Calculated properties

According to PBE+D3(BJ), PbCdTe2 in R3m has an electron band mass of 0.35 m_0. According to GGA-PBE, orthorhombic Cr<sub>3</sub>Hf<sub>2</sub>ZrN<sub>6</sub> in #38 (at 12 GPa) has a density of electronic states g(E) within roughly 0.4 eV on either side of the Fermi level of 0.313 states/eV per atom, a spin polarisation in the vicinity of the Fermi level of -1.88 % and a largest local spin magnetic moment μ<sub>spin</sub> of 2.089 μB. In experiments on Ga2AlN3 (alloy, P63mc), the band gap is 4.09 eV (film, photoluminescence peak). According to HSE06@PBE, trigonal Ga<sub>2</sub>AlN<sub>3</sub> in #164 (at 8 GPa) has a computed energy band gap of 2.9 eV. At the GGA-PBE level, monoclinic ScBAs<sub>2</sub> in #8 (+1.5% biaxial strain in the (001) plane) shows a V/N of 18 Å^3/atom. According to GGA-PBEsol, trigonal TiMoN in #156 has a density of electronic states g(E) within roughly 0.2 eV on either side of the Fermi level of 0.396 states/eV per atom, a ⟨v<sub>F</sub>⟩ of 5.000 10⁵ m/s, a direction-averaged Drude plasma frequency of 4.894 eV, an in-plane Drude plasma frequency of 4.781 eV, an ω<sub>p</sub> ∥ c of 5.111 eV and a ρ × λ (directional average) of 11.33 10⁻¹⁶ Ω m². According to PET-OMat-S (machine-learned potential), monoclinic Ge<sub>2</sub>SiN<sub>4</sub> in #9 has a ΔE<sub>f</sub> of -0.4 eV/atom. At the GGA-PBE level, orthorhombic PbSnO<sub>3</sub> in #38 (-3% uniaxial strain along [001]) shows an E<sub>strained</sub> − E<sub>unstrained</sub> of 6.668 meV atom⁻¹ and a σ<sub>uniaxial</sub> (tensile > 0) of -4.971 GPa. At the PET-OMAD-S (machine-learned potential) level, monoclinic AuCuSn<sub>2</sub> in #12 (-3% uniaxial strain along [001]) shows a V/N of 20 Å^3/atom. According to rev-vdW-DF2, monoclinic InGaSe<sub>2</sub>Te in #8 has a V/N of 26 Å^3/atom. According to PBE0@PBE, γ-SnF<sub>2</sub> (+1% biaxial strain in the (001) plane) has a computed energy band gap of 4.8 eV. At the DFT-LDA level, hexagonal WCrTe<sub>4</sub> in #187 shows a magnetization M of 0.3 μB/atom. At the MACE-MPA-0 (machine-learned potential) level, Gd2GaAlO6 in R-3 shows a V/N of 11 Å^3/atom. At the GGA-PBE level, tetragonal TiWO<sub>5</sub> in #107 shows a ΔE<sub>f</sub> of -2.4 eV/atom. At the GGA-PBE level, orthorhombic PtNi<sub>3</sub>Ge<sub>2</sub>Si<sub>2</sub> in #38 shows a density of electronic states g(E) within roughly 0.2 eV on either side of the Fermi level of 0.301 states/eV per atom. At the MACE-MPA-0 (machine-learned potential) level, cubic SrCaHfAlO<sub>6</sub> in #216 (-4.5% biaxial strain in the (001) plane) shows a V/N of 12 Å^3/atom. According to GGA-PBEsol, cubic VTiSi in #216 has a ΔE<sub>f</sub> of 0.4 eV/atom. When LiNbS2 (P63/mmc) at ambient pressure is measured, the volume is 15.49 Å³/atom (diffraction). At the GGA-PBE level, 2H-LiNbS2 in P63/mmc (at 4 GPa) shows a V/N of 15 Å^3/atom. At the GFN1-xTB (tight binding) level, orthorhombic TaSi<sub>4</sub>CGe<sub>4</sub> in #44 shows a V/N of 20 Å^3/atom. According to PET-MAD-S 1.6 (machine-learned potential), CdZnSeTe in R3m has a ΔE<sub>f</sub> of -0.7 eV/atom. At the GGA-PBEsol level, cubic Mg<sub>2</sub>SmNd in #225 (on the lattice of Li2SmNd) shows a magnetization M of 2.6 μB/atom. At the GGA-PBE level, Mn2 O4 Y1 in C2/c (-1% biaxial strain in the (001) plane) (remark: not the ground state) shows a V/N of 13 Å^3/atom. At the GFN1-xTB (tight binding) level, zinc-blende SiGe in F-43m (-2.25% biaxial strain in the (001) plane) shows a V/N of 23 Å^3/atom. According to DFT-LDA, tetragonal FeCo<sub>2</sub>Ni in #123 has an elastic constant C<sub>44</sub> of 183.8 GPa, a largest local spin magnetic moment μ<sub>spin</sub> of 2.310 μB, an aggregate shear-wave velocity V<sub>S</sub> of 3.494 km/s and a Debye temperature from elastic constants of 535.6 K. At the MACE-MPA-0 (machine-learned potential) level, tetragonal CuMn<sub>2</sub>InTe<sub>4</sub> in #121 shows a V/N of 32 Å^3/atom.